{"formula": "Co1 Fe2 Ni1", "sg": "#123", "xc": "PET-OMat-S (machine-learned potential)", "volume [Å³/atom]": 11.4}
{"formula": "monoclinic KCrF3", "xc": "r²SCAN", "largest spin moment on one atom [μB]": 3.731, "observed": "ordered moment = 3.34 μB (monoclinic perovskite (I112/m), for Cr, 10 K, neutron powder diffraction)"}
{"formula": "zinc blende AlAs", "sg": "#216", "case": "substitutional Hg impurity at the Al site, 1 in every 27 substituted", "xc": "HSE06", "remark": "doubtful", "net spin moment of the cell [μB]": 1}
{"formula": "In5P3As2", "sg": "R3m", "case": "(11-20) surface, 4.3 Å film", "xc": "GGA-PBE", "surface energy [J/m2]": 0.41}
{"formula": "ordered Sn0.5Ge0.5O2 (1 1 0)", "sg": "#109", "case": "9.4 Å thin film", "xc": "PBE+D3", "computed band gap [eV]": 1.36}
{"formula": "Mg1 Mn3 Te4", "sg": "#115", "case": "neutral Mn on the Mg site, periodic cell with 32 atoms", "xc": "B3LYP", "computed widest gap near the Fermi level [eV]": 2.949, "computed gap between filled and empty levels [eV]": 2.949, "net spin moment of the cell [μB]": 5, "largest spin moment on one atom [μB]": 4.341}
{"formula": "Ge1 Si1 Sn1", "sg": "#156", "case": "neutral Ge vacancy defect (next to 3 Ge and 1 Si), 36-atom simulation cell, with respect to the elemental phases", "xc": "MACE-MPA-0 (machine-learned potential)", "formation energy [eV]": 2.08}
{"formula": "ZrTi4N5", "sg": "Immm", "xc": "GGA-PBE", "lattice constant a [Å]": 3.058, "lattice constant b [Å]": 4.345, "lattice constant c [Å]": 15.29, "density [g/cm³]": 5.765, "mean distance to the nearest neighbour [Å]": 2.130, "shortest distance between two atoms [Å]": 2.119}
{"formula": "Co1 Mo1 Si1 (1 1 0)", "sg": "#216", "case": "5.9 Å thin film", "xc": "GGA-PBE", "work function [eV]": 4.72}
{"formula": "As1 I6 Sb1", "sg": "#146", "xc": "PBE+D3(BJ)", "hole mass (harmonic mean over directions) [m_e]": 0.931}
{"formula": "S3 Se1 Sn6 Te2", "sg": "#2", "case": "neutral S self-interstitial, 24-atom simulation cell, with respect to the elemental phases", "xc": "SevenNet-0 (machine-learned potential)", "formation energy [eV]": 0.89}
{"formula": "Mn1 Ni2 (1 1 0)", "sg": "#139", "case": "7.5 Å thin film", "xc": "MEAM (force field)", "surface energy [J/m2]": 1.82}